Simulation summary

* C4Br2F6Te (C2/c), external pressure of 6 GPa: CAM-B3LYP+SOC theoretical minimum direct energy gap 5.973 eV
* Ti2InGe (P4/mmm): PBEsol+SOC DOS near EF (about ±0.2 eV) 0.520 states/eV per atom
* Ba3Tb2O5Cl2 (I4/mmm), -1.2% biaxial strain in the (110) plane: DFT-PBEsol cell length a 4.391 Å, unit-cell parameter c 24.40 Å, density 6.218 g/cc, mean nearest-neighbour (NN) spacing 2.463 Å, minimum first-shell distance around Tb 2.126 Å, distance from Tb to its farthest first-shell neighbor 2.214 Å; vs expt.: unstrained Ba3Tb2O5Cl2 (I4/mmm): a = 4.432, c = 24.765 Å (single crystal, 200 K, single-crystal X-ray diffraction)
* Al2SSeTe (Cm): DFT-r2SCAN bulk modulus K 30 GPa
* HfNbMnFe (F-43m): DFT (LDA) atomic volume 13.8 Å3/atom
* PbCd4Se5 (I-4): DFT (LDA) formation energy from the elements -0.47 eV/atom
* Sn2Si4C5Ge (Pmm2), at 15 GPa: DFT-PBEsol atomic volume 12.2 Å3/atom
* Mg3LuTi2N3O3 (C2/m): r²SCAN+D3(BJ) atomic volume 10.1 Å3/atom
* Zr3Au2In (P4/mmm), +2% [001] uniaxial strain, lateral dimensions fixed: r²SCAN-L (remark: doubtful) E(ε) − E(0) 3.952 meV atom⁻¹
* Ba2ZnS3 (Pnma), +1.6% biaxial strain parallel to (001), zero out-of-plane strain: HISS theoretical minimum direct energy gap 3.309 eV; vs expt.: unstrained Ba2ZnS3 (Pnma): band gap = 3.18 eV (powder, optical absorption spectrum)
* MoIrNi (P21/m): optB88-vdW DOS near EF (about ±0.2 eV) 0.758 states/eV per atom
* SrCaBi4O8 (Cm): DFT (LDA) (remark: doubtful) hole effective mass (harmonic mean over directions) 1.899 m₀
* CaIn2SiO6 (Cc), -1.2% (001) biaxial strain: DFT-r2SCAN E(ε) − E(0) 2.368 meV atom⁻¹, average in-plane stress (σxx + σyy)/2 (tensile > 0) -2.145 GPa
* tantalum disulphide (TaS2) (R-3m): r²SCAN+D3(BJ) formation energy from the elements -1.26 eV/atom; vs expt.: TaS2 (phase not stated): formation enthalpy = -1.223 eV/atom (298.15 K)
* YZrTiNi9 (R3m), -2% biaxial strain in the (0001) plane: DFT-HSE06 theoretical band gap Eg 0.00 eV
* Cr2AuSe4 (Fd-3m): DFT-PBEsol net magnetization 0.75 μB/atom
* HgVF6 (R-3): DFT (LDA) DOS near EF (about ±0.2 eV) 0.810 states/eV per atom, spin polarization near the Fermi level 99.89 %, largest single-site spin moment (m_max) 0.880 μB
* Al2Zr2Se3S3 (Pm), lattice fixed to that of Sc2Zr2Se3S3: BEEF-vdW DOS near EF (about ±0.2 eV) 0.390 states/eV per atom
* MgScPt2Ga2 (P-3m1): r²SCAN-L formation energy from the elements -0.86 eV/atom
* Mg2CuGaSe4 (Ama2): DFT-PBEsol formation energy from the elements -0.78 eV/atom
* Pb3Zn5S8 (P3m1): DFT-r2SCAN atomic volume 24.2 Å3/atom
* MgSnSeTe (P63mc): r²SCAN+rVV10 formation energy from the elements -0.72 eV/atom
* C7H6Cl4N2O2 (Cc), external pressure of 8 GPa: HSE06+D3 theoretical minimum direct energy gap 3.757 eV
* Ta3MoN2 (P3m1), +3% biaxial strain in the (0001) plane: DFT-r2SCAN out-of-plane strain ε⊥ for the (0001) orientation -3.119 %
* Ti3ZrBi2P2 (P-6m2), external pressure of 2.5 GPa: r²SCAN+SOC DOS near EF (about ±0.4 eV) 0.485 states/eV per atom
* HfZr3Ni2Ge2Si2 (Cm): DFT (LDA) (remark: doubtful: the average over energy may be far from the value at the Fermi level itself, and can even change the other way) DOS near EF (about ±0.2 eV) 0.582 states/eV per atom
* Fe2Pt2Ni5 (C2/m): DFT-PBEsol theoretical band gap Eg 0.00 eV
* Pb6SSeTe4 (Cm), -3% biaxial strain in the (100) plane: PBE0 theoretical band gap Eg 1.51 eV
* Ta9Cu (Cmmm), external pressure of 3 GPa: DFT-PBEsol theoretical band gap Eg 0.00 eV
* Cs6O2ClBr (Cmmm): WC (remark: doubtful: it includes the strain energy of another functional's geometry) formation energy from the elements -1.60 eV/atom
* ScInGaAlS6 (R3): DFT-PBEsol density 3.838 g/cc, mean nearest-neighbour (NN) spacing 2.444 Å, cell length a 6.290 Å, unit-cell parameter c 17.00 Å, S-site bond distance averaged over the first neighbor shell 2.496 Å
* Sc4Ir3 (R-3m), +0.5% uniaxial strain along [11-20]: DFT-r2SCAN unit-cell parameter c 22.04 Å, density 9.640 g/cc, mean nearest-neighbour (NN) spacing 2.743 Å, minimum first-shell distance around Ir 2.733 Å, distance from Ir to its farthest first-shell neighbor 2.796 Å, mean transverse normal strain -0.175 %